{"compound": "Y2Sc2O", "space_group": "P4/mmm, tetragonal", "method": "r²SCAN", "heat of formation [eV atom⁻¹]": -1.2}
{"compound": "Rb2S5", "space_group": "P212121, orthorhombic", "method": "r2SCAN+rVV10", "heat of formation [eV atom⁻¹]": -0.7}
{"compound": "Cu3SbTe4", "space_group": "I-42m, tetragonal", "method": "r²SCAN", "heat of formation [eV atom⁻¹]": -0.1}
{"compound": "Pt2Ga", "space_group": "Pmma, orthorhombic", "method": "r²SCAN", "heat of formation [eV atom⁻¹]": -0.6}
{"compound": "TmCoGe", "space_group": "Pnma, orthorhombic", "method": "r²SCAN", "heat of formation [eV atom⁻¹]": -0.7}
{"compound": "Zn2AlO2N", "space_group": "Cmc21, orthorhombic", "method": "r²SCAN", "heat of formation [eV atom⁻¹]": -1.7}
{"compound": "Sr2GeS4", "space_group": "P21/m, monoclinic", "method": "r²SCAN", "heat of formation [eV atom⁻¹]": -1.6}
{"compound": "Ca6Si2O", "space_group": "P21/c, monoclinic", "method": "r²SCAN", "heat of formation [eV atom⁻¹]": -1.0}
{"compound": "Tl2Ni3F8", "space_group": "C2/m, monoclinic", "method": "r2SCAN+U", "heat of formation [eV atom⁻¹]": -2.2}
{"compound": "TbNi6Si4", "space_group": "P-6m2, hexagonal", "method": "r²SCAN", "heat of formation [eV atom⁻¹]": -0.7}
{"compound": "Ba8Ca8La8Bi7SbO48", "space_group": "C2/m, monoclinic", "method": "r2SCANh", "heat of formation [eV atom⁻¹]": -2.6}
{"compound": "GdTl2", "space_group": "Cmmm, orthorhombic", "method": "r²SCAN", "heat of formation [eV atom⁻¹]": -0.4}
{"compound": "MgIn2SnAs4", "space_group": "I-42m, tetragonal", "method": "r2SCAN+rVV10", "heat of formation [eV atom⁻¹]": -0.4}
{"compound": "ScZr3B", "space_group": "Pm-3m, cubic", "method": "r²SCAN", "heat of formation [eV atom⁻¹]": -0.1}
{"compound": "Sc2CoGeSi", "space_group": "C2/m, monoclinic", "method": "r²SCAN", "heat of formation [eV atom⁻¹]": -0.8}
{"compound": "SrGeSe2", "space_group": "Pmc21", "method": "HSE06+D3", "heat of formation [eV atom⁻¹]": -1.3}
{"compound": "AgIn3As2S2", "space_group": "P-4m2, tetragonal", "method": "r2SCAN+rVV10", "heat of formation [eV atom⁻¹]": -0.4}
{"compound": "Ta3NbSe2", "space_group": "P4mm", "method": "r2SCAN+rVV10", "heat of formation [eV atom⁻¹]": -0.6}
{"compound": "D0a NbNi3", "measured": "formation enthalpy -130 kJ/mol, or -0.33 eV per atom (give or take 0.049, by calorimetry)", "method": "r2SCAN+rVV10", "heat of formation [eV atom⁻¹]": -0.3}
{"compound": "ordered Al2CSe0.5S0.5", "space_group": "I-4, tetragonal", "method": "r²SCAN", "heat of formation [eV atom⁻¹]": -0.6}
{"compound": "Sr2P2Se6", "space_group": "P21/c, monoclinic", "method": "r²SCAN", "heat of formation [eV atom⁻¹]": -1.1}
{"compound": "TlIn2I3", "space_group": "P21/m", "method": "r2SCAN+rVV10", "heat of formation [eV atom⁻¹]": -0.6}
{"compound": "Hf6C2N3", "space_group": "P-31m", "method": "r²SCAN", "heat of formation [eV atom⁻¹]": -1.4}
{"compound": "ScPd3Zn2", "space_group": "Cmmm", "method": "r²SCAN", "heat of formation [eV atom⁻¹]": -0.7}